Computed values

Al5Sb3Te3 (Pmm2) by r²SCAN => V/N 31.1 A^3/atom
Cd3Mg3S2Te4 (P3m1) by HSE => V/N 30.8 A^3/atom
YBrClI (P-1), -1% uniaxial strain along [010] by MACE-MPA-0+D3(BJ) (machine-learned potential) => V/N 30.6 A^3/atom
LaAg2GeSb (P4/nmm) by vdW-DF3-opt1 => V/N 22.8 A^3/atom
AgInSeS (R3m) by r²SCAN => V/N 21.2 A^3/atom
Nb3Co2Cu2 (I4/mmm), under 3 GPa pressure by r²SCAN => V/N 14.0 A^3/atom
Ga4Al3P4As3 (Imm2) by r2SCAN+SOC => V/N 21.4 A^3/atom
MnGe2SeTe2 (I4/mmm) by GGA-PBEsol (remark: not the ground state) => V/N 23.6 A^3/atom
SrPd3B (Imma) by GGA-PBEsol => V/N 17.7 A^3/atom
Al3S4 (P-43m) by r2SCAN+D4 => V/N 19.7 A^3/atom
TiFe5 (F-43m) by GGA-PBEsol => V/N 11.8 A^3/atom
stibane (Ama2) by vdW-DF3-opt2 => V/N 17.7 A^3/atom
NbCo (R-3m) by MACE-MPA-0 (machine-learned potential) (remark: doubtful: it relaxed to a cell whose proportions differ from the given one's by over 8%) => V/N 14.8 A^3/atom
corundum-type V2O3 (R-3c), at 3 GPa by GGA-PBEsol (remark: doubtful) => V/N 9.3 A^3/atom [lab value: V2O3 (R-3c) at ambient pressure: volume = 9.88 Å³/atom (diffraction)]
LaIrGa2 (Cmcm) by HSE => V/N 20.9 A^3/atom
W2Ge (P-31m) by PET-OMAD-S (machine-learned potential) (remark: doubtful: it relaxed to a cell whose proportions differ from the given one's by over 8%) => V/N 18.2 A^3/atom
Cd2SeTe (P3m1) by bond-order (force field) => V/N 30.7 A^3/atom
Y3ScO6 (R-3), +1.5% uniaxial strain along [0001] by r²SCAN => V/N 14.2 A^3/atom
Ga5P2AsSb2 (I-4m2), -3% biaxial strain in the (001) plane by r²SCAN => V/N 23.1 A^3/atom
Al2Sc3Ga2N7 (I4mm) by GGA-PBEsol => V/N 10.0 A^3/atom
CrMoC2 (P-6m2) by LDA => V/N 9.1 A^3/atom
ZnTe (P6422), at 6 GPa by HSE => V/N 23.8 A^3/atom [lab value: ZnTe (F-43m) at ambient pressure: volume = 28.22 Å³/atom (diffraction)]
neptunium(III) chloride (P63/m), +1% uniaxial deformation along [0001] by AM05+U => V/N 25.5 A^3/atom [lab value: unstrained NpCl3 (P63/m): volume = 25.36 Å³/atom (diffraction)]
B20 cobalt monogermanide (P213), (111)-plane biaxial strain: -0.75% by optPBE-vdW => V/N 12.5 A^3/atom